Simulation summary

Compound	Symmetry	Case	Method	Remark	Result	measured
monoclinic Rb₆H₄ClF	C2/m	on the lattice of K6H4ClF	optB88-vdW	-	electron effective mass m* 0.54 m0	-
trigonal ordered Hf₀.₅Ti₁.₅BiP	P3m1	-	PET-MAD-S 1.6 (machine-learned potential)	without LO-TO splitting	maximum zone-center phonon frequency (no LO-TO splitting) 400 cm⁻¹	-
trigonal Hf₂ZrNbS₈	P3m1	at 6 GPa	HSE06+D3(BJ)	-	theoretical VBM–CBM gap 0.00 eV	-
tetragonal Y₄Au₃Zn	P4/mmm	-2% biaxial strain in the (001) plane	r2SCAN+SOC	-	electronic density of states near the Fermi level (within about 0.2 eV) 0.563 states/eV per atom; ⟨σ_∥⟩ (tension positive) -2.591 GPa	-
hexagonal IrPb	P6₃/mmc	-	DFT (PBEsol)	-	cell volume per atom 20.6 Å³/atom	volume 19.21 Å³/atom (diffraction)
tetragonal V₅Ru	P4/mmm	-	BEEF-vdW	-	electronic density of states near the Fermi level (within about 0.2 eV) 0.946 states/eV per atom	-
MnAu14Sn	P4/mmm	-	MACE-MPA-0 (machine-learned potential)	-	Hill shear modulus 15.70 GPa; VRH-averaged elastic modulus E 45.13 GPa; elastic tensor component C11 137.9 GPa; elastic tensor component C12 104.9 GPa; elastic tensor component C13 115.5 GPa; elastic tensor component C33 136.8 GPa	-
monoclinic SrMoWS₆	C2/m	-	PET-OMAD-S (machine-learned potential)	-	Hill shear modulus 16.71 GPa; VRH-averaged elastic modulus E 45.29 GPa; highest Γ-point phonon frequency of the simulation cell 433.2 cm⁻¹; energy difference ΔE with respect to the C2 ordered configuration 0.950 meV per atom; ν_H 0.355; longitudinal acoustic velocity (polycrystalline average) 4.065 km s⁻¹	-
tetragonal Ca₃AsBrCl₂	P4/mmm	-	r2SCAN meta-GGA	-	cell volume per atom 28.0 Å³/atom	-
monoclinic Ag₂Ni₂TeO₆	C2/m	-	DFT (PBEsol)	-	electronic density of states near the Fermi level (within about 0.4 eV) 0.298 states/eV per atom; spin polarization around the Fermi energy 37.84 %; maximum site-projected spin moment 1.502 Bohr magnetons	-
S	P21/c	+2% biaxial strain in the (010) plane, other dimensions held	PET-OMAD-S+D3(BJ) (machine-learned potential)	doubtful: it relaxed to a cell whose proportions differ from the given one's by over 8%	total energy per atom referenced to zero strain 1.889 meV per atom; ⟨σ_∥⟩ (tension positive) 0.664 GPa	-
orthorhombic TaS₂	Fmm2	-	DFT (PBEsol)	-	electronic density of states near the Fermi level (within about 0.2 eV) 0.771 states/eV per atom; mean Fermi speed 2.655 10⁵ m/s	-
rhombohedral PbSe	R3m	-	B3LYP	-	theoretical VBM–CBM gap 2.30 eV	PbSe (halite, Fm-3m): band gap 0.26 eV (298 K)
monoclinic Fe₇Pb₇F₃₄	C2/m	-	HSE06 hybrid DFT	not the ground state	maximum site-projected spin moment 4.242 Bohr magnetons	-
Sr2Ni4Si3	I-4m2	on the lattice of Sr2Pt4Si3	DFT-LDA	-	magnetic moment per atom 0.06 μ_B/atom	-
cubic CrFe₄Rh	F4̄3m	+2.25% biaxial strain in the (001) plane, other dimensions held	DFT (PBEsol)	doubtful	average nearest-neighbor distance 2.452 Å; smallest first-neighbour distance of chromium 2.708 Å; d_max from Cr to its first coordination shell 2.861 Å	-
cubic Pb₂CdSeO₆	Fm3̄m	-	HSE06 hybrid DFT	-	cell volume per atom 13.0 Å³/atom	-
tetragonal SnO₂	I4/m	-	HLE16	-	theoretical smallest direct gap 2.642 eV	SnO2 (P42/mnm): band gap 3.6 eV (300 K, optical)
tetragonal CrGeO₄	P4̄2₁m	on the lattice of MoGeO4	TPSS	-	electronic density of states near the Fermi level (within about 0.4 eV) 0.217 states/eV per atom; spin polarization around the Fermi energy 98.22 %; maximum site-projected spin moment 2.140 Bohr magnetons	-
trigonal ordered Ba₀.₅Sr₀.₅Sc₂O₄	P3̄1m	-	rigid-ion Morse (force field)	-	B_0 76 GPa	-
rhombohedral RhBO₃	R3̄c	-	r2SCAN meta-GGA	-	Debye temperature from elastic constants 708.5 K	-
orthorhombic ordered Mo₀.₅W₀.₅Co₂Ni	Cmmm	-2.4% biaxial strain in the (010) plane	r2SCAN meta-GGA	-	cell parameter a 4.980 Å; length of lattice vector b 7.179 Å; cell length c 4.981 Å; D_calc 11.80 g cm⁻³; average nearest-neighbor distance 2.489 Å; smallest first-neighbour distance of molybdenum 2.490 Å	-
hexagonal InBi	P6̄m2	-	TPSS	-	formation energy per atom 0.03 eV/atom	-
trigonal Mn₂NiO₈	P3̄	spins up-up-down	HSE06 hybrid DFT	doubtful: the k-mesh, or the interpolation on it, may be too coarse	energy measured from the state obtained with initially parallel spins 2.836 meV per Ni atom	-